Simulation summary

crystal  symmetry  case  functional  remark  result  measured
Bi2TlO4F  C2/m  -  hybrid DFT (HSE06)  -  computed minimum vertical band gap 2.715 eV  -
Na2YSbO4  P2/m  -  DFT-PBEsol  -  conduction-band effective mass 0.43 mₑ  -
TiNbAu  P4/nmm  at p = 8 GPa  r2SCAN+SOC  -  density of states N(E) averaged over approximately E_F ± 0.2 eV 0.840 states/eV per atom  -
CoVO3  Cmcm  -  DFT-PBEsol  doubtful  heat of formation -1.68 eV atom⁻¹  -
ordered Mg0.75Cd0.25Se  R-3m  same cell size and shape as Mg3ZnSe4  hybrid DFT (HSE06)  -  computed VBM–CBM gap 1.98 eV  -
CsBiF4  P4/mmm  -  SevenNet-l3i5 (machine-learned potential)  -  G_H 25.22 GPa; VRH Young's modulus 65.41 GPa; stiffness matrix element C11 104.5 GPa; stiffness matrix element C12 34.80 GPa; stiffness matrix element C13 25.67 GPa; stiffness matrix element C33 102.0 GPa  -
In2Se5  I4/m  -  rSCAN  doubtful: it includes the strain energy of another functional's geometry  heat of formation -0.44 eV atom⁻¹  -
AlN  Fm-3m  at p = 15 GPa  hybrid DFT (HSE06)  -  computed minimum vertical band gap 8.107 eV  AlN (F-43m): smallest direct gap 5.93 eV (film, spectroscopic ellipsometry)